Computed values

crystal & space group & case & method & remark & V/N [Å³ per atom] & measured \\
\hline
O1-nickel dioxide & P$\bar{3}$m1 & uniaxially strained by -0.8% along [1$\bar{1}$00] & DFT-LDA & doubtful: it relaxed to a cell whose proportions differ from the given one's by over 8% & 9.2 & - \\
ZrNiCuAl & F$\bar{4}$3m & +0.75% biaxial strain parallel to (001) & rev-vdW-DF2 & - & 14.6 & - \\
MgZn$_{2}$O$_{3}$ & P3m1 & - & vdW-DF & - & 12.8 & - \\
Au2Al2SSe3 & C2 & - & r²SCAN & - & 23.7 & - \\
Cu3Au-type Ni$_{3}$In & - & - & rVV10 & - & 13.3 & - \\
ZrCrN & P4/nmm & - & GGA-PBEsol & - & 11.9 & - \\
YZn$_{2}$Ga$_{2}$ & I4/mmm & - & vdW-DF3-opt2 & - & 17.8 & - \\
NaInS$_{2}$ & I$\bar{4}$2d & - & PET-OMAD-S (machine-learned potential) & - & 26.3 & NaInS2 (R-3m): volume = 20.76 Å³/atom (diffraction) \\
zinc silicon phosphide (ZnSiP$_{2}$) & Pna2$_{1}$ & - & r²SCAN & - & 18.9 & - \\
Ba$_{2}$LaTaO$_{6}$ & C2/m & - & SevenNet-0 (machine-learned potential) & - & 16.6 & - \\
In$_{3}$Al$_{2}$NAs$_{4}$ & Imm2 & - & GGA-PBEsol & - & 22.7 & - \\
Ba$_{2}$PtH$_{4}$ & I4/mmm & - & DFT-LDA & - & 16.1 & - \\